Computed values

With PBEsol, we obtain for HfNb₂Mo₃N₆ [No. 156] a cell volume per atom of 10 Å³/atom.

Calculations on ordered Ge₀.₂₅Si₀.₇₅O₂ [No. 12] (+0.75% isotropic strain within the (100) plane) with PBEsol yield an electron band mass of 0.43 mₑ.

Calculations on calcite-type iron(II) carbonate with revTPSS (remark: doubtful: the run may have ended in a false, metastable or unconverged electronic or spin state) yield a density of states N(E) averaged over approximately EF ± 0.2 eV of 0.819 states/eV per atom and a spin polarization near EF of -100 %.

Calculations on Al2AsSb [P3m1] (-3% biaxial strain in the (0001) plane) with HSE06@PBE yield a theoretical electronic band gap of 1.0 eV.

Calculations on ordered Ca₀.₅Ba₀.₅SnO₃ [No. 123] with vdW-DF-C09 yield an electron band mass of 0.17 mₑ.

Calculations on Sb₂SSeI₂ [No. 31] with MACE-MPA-0+D3(BJ) (machine-learned potential) yield a shear modulus (VRH average) of 10.60 GPa, a Young's modulus E in the Hill approximation of 27.51 GPa and a νH of 0.297.

With PBEsol, we obtain for FePtNi6 [Pmm2] a total magnetic moment per atom of 0.9 μ_B/atom.

With PBEsol, we obtain for ZnBi₂SnO₆ [No. 146] an electron band mass of 1.07 mₑ.

With LAK, we obtain for NbSiGeC [No. 160] a Fermi-level density of states of 0.454 states/eV per atom and an average vF of 5.021 10⁵ m/s.

With PBEsol+U, we obtain for ordered Mg₀.₇₅Zn₀.₂₅O [No. 221] (ε_biax = +2% in the (001) plane, all other strains zero) a theoretical Eg (direct) of 2.799 eV.

Calculations on CoNiIn [No. 156] with PBE yield a cell volume per atom of 14 Å³/atom.

Calculations on Pb₂SbTaO₆ [No. 123] with MACE-MPA-0 (machine-learned potential) (remark: without LO-TO splitting) yield a top zone-centre optical mode of 672 1/cm.

With SevenNet-0 (machine-learned potential), we obtain for Sc₂In₂Al₃N₇ [No. 160] (-3% isotropic strain within the (0001) plane) a total energy per atom referenced to zero strain of 26.15 meV per atom and a mean biaxial stress (tension positive) of -13.84 GPa.

Calculations on ordered Ge₀.₂₅Si₀.₇₅ [No. 8] (-0.5% uniaxial deformation along [100]) with LDA yield an electron band mass of 0.27 mₑ.

With MACE-MPA-0 (machine-learned potential), we obtain for Ga₂AlP₂As [No. 156] a second-order elastic constant C44 of 37.37 GPa.

Calculations on ordered Hf₀.₅Ti₀.₅Se₂ [No. 65] (+1.5% uniaxial deformation along [100]) with PBEsol yield a cell volume per atom of 24 Å³/atom.

With SevenNet-0 (machine-learned potential), we obtain for CuScSn₂O₆ [No. 38] an E_form of -1.6 eV atom⁻¹.

With MACE-MPA-0 (machine-learned potential), we obtain for Al₆S₇ [No. 11] an E_form of -0.8 eV atom⁻¹.

With PBE+D3(BJ), we obtain for SnZrS₂Se₂ [No. 10] a density of states N(E) averaged over approximately EF ± 0.2 eV of 0.200 states/eV per atom.

Calculations on vanadium(IV) selenide [No. 164] with PBE+D3(BJ) (remark: not the ground state) yield a cell volume per atom of 19 Å³/atom.

With PBE, we obtain for LuAl₃O₆ [No. 146] an E_form of -3.0 eV atom⁻¹.

Calculations on Ga₅BN₆ [No. 146] with r2SCAN yield a theoretical Eg (direct) of 2.768 eV.

With PBEsol, we obtain for TaVWN₃ [No. 38] (-1.2% uniaxial deformation along [001]) a density of states N(E) averaged over approximately EF ± 0.2 eV of 0.395 states/eV per atom, a total energy per atom referenced to zero strain of 2.618 meV per atom and a uniaxial stress σ (positive in tension) of -7.223 GPa.

Calculations on NaBiO₂ [No. 166] with LDA yield a cell volume per atom of 15 Å³/atom. When NaBiO2 (C2/c) is measured, the volume is 15.60 Å³/atom (diffraction).

With PBE+D3(BJ), we obtain for BiSbSeTe₂ [No. 44] (+0.75% uniaxial deformation along [100]) a density of states N(E) averaged over approximately EF ± 0.2 eV of 0.615 states/eV per atom.

With PET-OMat-S (machine-learned potential), we obtain for ErHfC₄ [No. 47] an incompressibility of 166 GPa.

Calculations on HfTiN [No. 31] (+3.6% uniaxial deformation along [010]) with PBEsol yield a theoretical electronic band gap of 0.0 eV.

With HSE06@PBE, we obtain for GeSiN₂O [No. 8] (+1.5% isotropic strain within the (001) plane) a theoretical Eg (direct) of 5.161 eV.

With SevenNet-l3i5 (machine-learned potential), we obtain for AuCu3-type ScIn₃ [No. 221] a longitudinal wave velocity of the polycrystalline aggregate of 3.321 km/s, a polycrystalline shear wave velocity of 1.397 km/s and a Debye characteristic temperature from elastic data of 164.6 K.

With PBE+U, we obtain for Sr₂BiCrO₅ [No. 46] a cell volume per atom of 18 Å³/atom.

With PBEsol, we obtain for AgCuAu₂Sn₂ [No. 71] (+2% isotropic strain within the (010) plane) a density of states N(E) averaged over approximately EF ± 0.2 eV of 0.368 states/eV per atom.

With PBEsol, we obtain for rock-salt YAs [Fm-3m] (remark: without LO-TO splitting) a top zone-centre optical mode of 190 1/cm.